Compound	Space group	Case	Theory	Remark	Result	measured
monoclinic Mo2Ti2Se7Te	#6	-	HSE	-	average DOS within approximately ±0.4 eV of the Fermi level 0.351 states/eV per atom	-
trigonal BiIn2NiPd	#156	neutral missing Bi atom, 30-atom host supercell	r²SCAN	-	average outward displacement of the defect's nearest neighbors -0.139 Å; maximum displacement of a host atom from its unrelaxed position 0.390 Å	-
rhombohedral Co2Ir2Ru(10-11) surface	#166	film 9.1 angstroms in thickness	r2SCAN+rVV10	-	calculated band gap 0.00 eV	-
Pt	I4/mmm	(110) surface, 16.6 Å film	r2SCAN+SOC	-	calculated band gap 0.00 eV	bulk Pt (Fm-3m): band gap = 0 eV (a metal, no gap)
orthorhombic Rh2W(010) surface	#62	film 8.7 angstroms in thickness	r²SCAN	-	average nearest-neighbour interatomic distance 2.579 Å; film thickness t from the outermost nuclear positions 6.594 Å; min. internuclear distance 2.558 Å	-
orthorhombic Pt4CoFe5	#47	-	EAM (force field)	-	cell volume per atom 12.5 Å³/atom	-
V4CuTe8	F-43m	(001) surface, 16.1 Å film	r²SCAN	-	calculated band gap 0.00 eV	-
orthorhombic CdMg3SeTe3	#38	-	HSE	-	conduction-band effective mass 0.18 m_e	-
LiSnAs	R-3m	(10-11) surface, 14.4 Å film	r²SCAN	doubtful: it includes the strain energy of another functional's geometry	surface energy per unit area 0.33 J/m^2	-
cubic SrSc2O4 (strontium scandate)	#227	neutral missing O atom, 56-atom supercell, elemental reference states	HSE	doubtful: it includes the strain energy of another functional's geometry	defect formation energy 6.39 eV	-
NbSe4	P4/mcc	(100) surface, 11.8 Å film	PET-OMat-S (machine-learned potential)	-	surface energy per unit area 0.10 J/m^2	-
CaMg5P4	P-3m1	(11-20) surface, 4.2 Å film	GGA-PBEsol	-	E_vac − E_CBM 3.16 eV	-
monoclinic Pd5Se	#12	-	HSE	doubtful: it includes the strain energy of another functional's geometry	enthalpy of formation -0.22 eV atom⁻¹	-
trigonal AlGa2Ni2(11-20) surface	#164	film 6.0 angstroms in thickness	r²SCAN	-	vacuum work function 4.79 eV	-
hexagonal BiInTi4N2(11-20) surface	#187	film 8.0 angstroms in thickness	HSE	doubtful: it includes the strain energy of another functional's geometry	surface energy per unit area 1.36 J/m^2	-
AgS2	Pa-3	(001) surface, 6.1 Å film	DFT-LDA	-	average DOS within approximately ±0.2 eV of the Fermi level 0.786 states/eV per atom	-
cubic Ag16Ca6N	#229	neutral Ca self-interstitial, 46-atom host supercell	DFT-LDA	-	average DOS within approximately ±0.4 eV of the Fermi level 0.379 states/eV per atom	-
tetragonal RhIrGe4	#141	-	GGA-PBEsol	-	lowest zone-center optical phonon frequency (negative if imaginary) 67.96 cm^-1	-
tetragonal NbTaSr2O6	#123	neutral Nb on the Ta site, 40-atom host supercell	MS2	-	average DOS within approximately ±0.4 eV of the Fermi level 0.248 states/eV per atom	-
tetragonal Cu5ScY4(110) surface	#123	film 7.2 angstroms in thickness	GGA-PBEsol	-	surface energy per unit area 1.27 J/m^2	-
MgZrPd	P31m	-	r2SCAN+SOC	-	average DOS within approximately ±0.4 eV of the Fermi level 0.792 states/eV per atom	-
trigonal W3NbS6Te2	#156	Cl-for-S substitution (site 2 of 6), 1/18 substitution	r2SCAN+SOC	-	average DOS within approximately ±0.4 eV of the Fermi level 0.225 states/eV per atom	-
monoclinic GaInNAs	#8	neutral O interstitial, 32-atom host supercell	HSE	-	average DOS within approximately ±0.4 eV of the Fermi level 0.066 states/eV per atom	-
trigonal AlAuNiHf(10-10) surface	#164	film 11.0 angstroms in thickness	HSE	-	average DOS within approximately ±0.2 eV of the Fermi level 0.437 states/eV per atom	-